[HSE06+D3(BJ)] Cd1 Hg3 O4 (space group Pm, No. 6), +2% equibiaxial strain in (010), other strain components zero: calculated Eg^dir = 2.251 eV, strain energy Es = 6.958 meV/atom, average in-plane stress (tensile positive) = 3.395 GPa
[revPBE0] As3 Ga3 In1 P1 (space group P3m1, No. 156): calculated Eg^dir = 1.504 eV
[HSE06 hybrid DFT] wurtzite BP, -1.6% strain applied along the [11-20] axis: calculated Eg^dir = 3.472 eV; vs experiment: BP (F-43m): smallest direct gap 4.25 eV (film, photo- and electroreflectance)
[vdW-DF3-opt2] Hg1 Se4 Te1 Zn4 (space group Imm2, No. 44): calculated Eg^dir = 0.278 eV
[HSEsol] Ga1 In1 O4 Zn1 (space group R3m, No. 160), +1% (10-10) biaxial strain: calculated Eg^dir = 2.743 eV; vs experiment: unstrained Ga1 In1 O4 Zn1 (R-3m): band gap 3.27 eV (powder, optical gap)
[DSH] Mg2CdHg4S7 (space group R3m), +1.5% biaxial strain in the (0001) plane, other dimensions held: calculated Eg^dir = 1.373 eV
[GW (G0W0@r2SCAN)] Li5GaO4 (space group P2/m), on the lattice of Li5InO4: calculated Eg^dir = 5.420 eV
[HSE06 hybrid DFT] cubic Mg2Si, external pressure of 3 GPa: calculated Eg^dir = 2.789 eV; vs experiment: Mg2Si (Fm-3m) at ambient pressure: smallest direct gap 2.17 eV
[DD-r2SCANH] In3 N7 Sc4 (space group R3m, No. 160): calculated Eg^dir = 2.541 eV
[HSE06 hybrid DFT] Ge1 Si3 (space group R-3, No. 148), -0.5% strain applied along the [0001] axis (remark: doubtful): calculated Eg^dir = 0.391 eV
[r2SCAN50] zinc-blende GaP (space group F-43m): calculated Eg^dir = 5.371 eV; vs experiment: smallest direct gap 2.76 eV (E0 transition)
[evGW0@r2SCAN] Si4 Sn1 (space group C2/m, No. 12): calculated Eg^dir = 0.957 eV
[SCAN] Fr1 Sc1 Te2 (space group P6_3/mmc, No. 194): calculated Eg^dir = 1.561 eV
[HSE06 hybrid DFT] As3 Cd2 Cs4 Mg2 P1 (space group Fmm2, No. 42): calculated Eg^dir = 1.331 eV
[GGA-PBEsol] Al2 O4 Sr1 (space group Fd-3m, No. 227): calculated Eg^dir = 3.672 eV; vs experiment: Al2 O4 Sr1 (P21): band gap 6.5 eV
[HSE06 hybrid DFT] Au1 Rb1 (space group P-6m2, No. 187): calculated Eg^dir = 2.663 eV
[vdW-DF3-opt1] H1 I2 K1 (space group I4/mcm, No. 140), +3% (001) biaxial strain: calculated Eg^dir = 3.779 eV
[HSE06 hybrid DFT] Cd1 Mg5 S6 (space group C2/m, No. 12): calculated Eg^dir = 3.083 eV
[r2SCAN0+SOC] Cd4 S2 Se1 Te1 (space group R3m, No. 160), +0.75% strain applied along the [1-100] axis: calculated Eg^dir = 1.357 eV, strain energy Es = 0.243 meV/atom, σ (uniaxial, tension positive) = 0.372 GPa
[HISS] MgHg3S2Te2 (space group Amm2): calculated Eg^dir = 0.860 eV
[B3PW91] Bi1 Cl6 K1 Mg1 (space group P312, No. 149): calculated Eg^dir = 5.411 eV
[HSE06 hybrid DFT] 4H-ZnS (space group P6_3mc, No. 186): calculated Eg^dir = 3.424 eV; vs experiment: band gap 3.85 eV (4H)
[HSE06+D3] TlBiCl6 (space group P312), on the lattice of InBiCl6: calculated Eg^dir = 3.406 eV
[evGW@r2SCAN] C6 Hf1 Si5 (space group R3, No. 146), +1.5% (0001) biaxial strain: calculated Eg^dir = 3.197 eV